compound, space group, functional, result, observed
ThOs2O6, P21/m, DFT (r2SCAN), maximum local moment m_max 0.38 μ_B; μ_0M 0.00 T; E(lowest non-FM order) − E(FM) -12 meV per magnetic atom, -
LuMnO3, Pnma, r²SCAN+U, maximum local moment m_max 3.34 μ_B; μ_0M 0.85 T; E(lowest non-FM order) − E(FM) 2 meV per magnetic atom, "ordered moment 3.37 μB (for Mn, 8 K, neutron powder diffraction)"
Mg4Mn2GeO8, I4/mmm, DFT (r2SCAN), maximum local moment m_max 4.10 μ_B; μ_0M 0.00 T; E(lowest non-FM order) − E(FM) -98.7 meV per magnetic atom, -
CoWF6, R-3, r²SCAN+U, maximum local moment m_max 2.64 μ_B; E(lowest non-FM order) − E(FM) -29 meV per magnetic atom, -
NaCoAs, P4/nmm, DFT (PBE), maximum local moment m_max 0.51 μ_B; μ_0M 0.12 T; unsigned degree of spin polarisation at E_F 51 %; E(lowest non-FM order) − E(FM) 5 meV per magnetic atom, -
NiTiN2, I41/amd, DFT (r2SCAN), maximum local moment m_max 1.34 μ_B; μ_0M 0.00 T; E(lowest non-FM order) − E(FM) -249 meV per magnetic atom, -
Li2MnZnP2, P4/nmm, r²SCAN+rVV10, maximum local moment m_max 3.79 μ_B; μ_0M 0.00 T; E(lowest non-FM order) − E(FM) -570 meV per magnetic atom, -
Cs2TlRuF6, Fm-3m, DFT (r2SCAN), maximum local moment m_max 0.64 μ_B; μ_0M 0.06 T; E(lowest non-FM order) − E(FM) 0.0 meV per magnetic atom, -